hybrid DFT (HSE06) run on SbF3 (P63/mmc) (remark: doubtful: two programs disagree under PBEsol) finished: refractive index at 193 nm = 2.128 [experimental value: SbF3 (Ama2): refractive index 1.587 (powder, at 589 nm, least principal value, grain immersion in white light)]
MVS run on PdIn2F5 (No. 123) finished: refractive index at 193 nm = 0.966, k (193 nm) = 1.317
DFT-PBEsol run on Sr2HgGe (No. 123), P4/mmm-ordered, unlike-pair fraction 67% finished: refractive index at 193 nm = 0.784
hybrid DFT (HSE06) run on calcite-type aluminum orthoborate (remark: doubtful: two programs disagree under PBEsol) finished: refractive index at 193 nm = 1.798, k (193 nm) = 0.000
DFT-PBEsol run on Rh5GaAs (No. 123), in the Pt5GaAs lattice (remark: doubtful: two programs disagree under PBEsol) finished: refractive index at 193 nm = 1.415
DFT-PBEsol run on Sr2ZrO2Se2 (No. 139) finished: refractive index at 193 nm = 2.233, k (193 nm) = 1.829, mean long-wavelength refractive index = 2.541
rev-vdW-DF2 run on H4NiO2I2 (No. 53), under 2.5 GPa pressure (remark: doubtful) finished: refractive index at 193 nm = 2.295
DFT-PBEsol run on RbMgIrCl6 (No. 149) finished: refractive index at 193 nm = 1.693, k (193 nm) = 0.932, mean long-wavelength refractive index = 1.749, optical anisotropy Δn (ne − no) = -0.172
DFT (r2SCAN) run on Pd5AgP (No. 123) (remark: doubtful: two programs disagree under PBEsol) finished: refractive index at 193 nm = 1.384
DFT-PBEsol run on RbKCdO2 (No. 107) finished: refractive index at 193 nm = 1.434, k (193 nm) = 0.565, mean long-wavelength refractive index = 1.809
DFT (r2SCAN) run on ordered Cs2SnCl2I0.5Br1.5 (No. 38) (remark: doubtful) finished: refractive index at 193 nm = 1.684, k (193 nm) = 0.613
hybrid DFT (HSE06) run on inverse perovskite Sr3GeO (No. 62), under 2 GPa pressure finished: refractive index at 193 nm = 1.253, k (193 nm) = 1.368